PET-OMat-S (machine-learned potential) run on cubic Pb3 Yb1 (space group Pm-3m, #221) finished: volume = 29.1 Å3/atom [experiment: volume = 28.82 Å³/atom (diffraction)]
DFT-HSE06 run on Rh2AsSb (space group P21/c), Bi substituting for As, 25% Bi finished: density of states within about 0.4 eV of the Fermi energy = 0.308 states/eV per atom
vdW-DF-cx run on orthorhombic Ca3 Mg1 O2 S2 (space group Cmmm, #65) finished: formation energy from the elements = -2.37 eV/atom
BEEF-vdW run on orthorhombic C3 Mg2 (space group Pnnm, #58) finished: calculated largest energy gap near the Fermi level = 1.785 eV, calculated energy separation between the highest filled and lowest empty states = 1.785 eV
DFT-r2SCAN run on Sr2Pd3ZnAlGa3 (space group Cm) finished: formation energy from the elements = -0.65 eV/atom
DFT-r2SCAN run on tetragonal La3 N6 W2(101) surface (space group I4/mmm, #139), 3.9 Å film finished: work function = 2.18 eV
r²SCAN+rVV10 run on trigonal Mo6 Nb1 Ta1 Ti1 (space group P312, #149) (remark: doubtful: it includes the strain energy of another functional's geometry) finished: excess enthalpy over a mechanical mixture of P-31m TiTa2Mo6 and P-31m TiNb2Mo6 = 0.204 meV atom⁻¹
DFT-r2SCAN run on cubic In1 Ti3 (space group Pm-3n, #223), In_Ti× center, 32-atom cell, Ti-rich finished: defect formation energy = 1.04 eV
DFT (LDA) run on Sn2Si6C7Ge (space group R3m), neutral Sn vacancy (site 1 of 2), 48-atom cell finished: density of states within about 0.4 eV of the Fermi energy = 0.164 states/eV per atom
DFT-r2SCAN run on monoclinic Al2 Ge1 Mg3 O8 (space group Cm, #8), V_O× center (site 3 of 8), 28-atom cell, from the pure elements finished: defect formation energy = 3.89 eV
DFT-r2SCAN run on BeCd2HgTe4 (space group I-42m) finished: elastic stiffness coefficient c33 = 60.70 GPa, elastic stiffness coefficient c44 = 24.40 GPa, excess enthalpy over a mechanical mixture of I-42m BeCd3Te4 and I-42m BeHg3Te4 = 0.595 meV atom⁻¹, Poisson's ratio ν_H in the Hill approximation = 0.318, aggregate compressional wave velocity V_P = 3.336 km s⁻¹, transverse wave speed c_T in a polycrystalline solid = 1.722 km s⁻¹
PET-OMat-S (machine-learned potential) run on orthorhombic Sn1 Zr3(001) surface (space group Cmcm, #63), 5.1 Å film finished: surface energy σ = 1.27 J m-2
DFT-r2SCAN run on rhombohedral Ca1 F1 N1 Sr1 (space group R3m, #160), Cl_F center, 1 in 13 finished: lattice constant a = 3.657 Å, c-axis length = 18.05 Å, avg. dopant–NN distance (6 neighbors) = 2.831 Å, atomic volume change ΔΩ/Ω_0 = 2.129 %
DFT (LDA) run on Ag4CuIn3 (space group P3m1), (11-20) surface, 4.6 Å film finished: work function = 4.47 eV
optB86b-vdW run on orthorhombic In1 Pb1 Ru1 (space group Imma, #74) finished: density of states within about 0.4 eV of the Fermi energy = 0.715 states/eV per atom
DFT-r2SCAN run on trigonal Cu6 Ir3 Nb1 Ru6 (space group P3m1, #156) finished: volume = 13.4 Å3/atom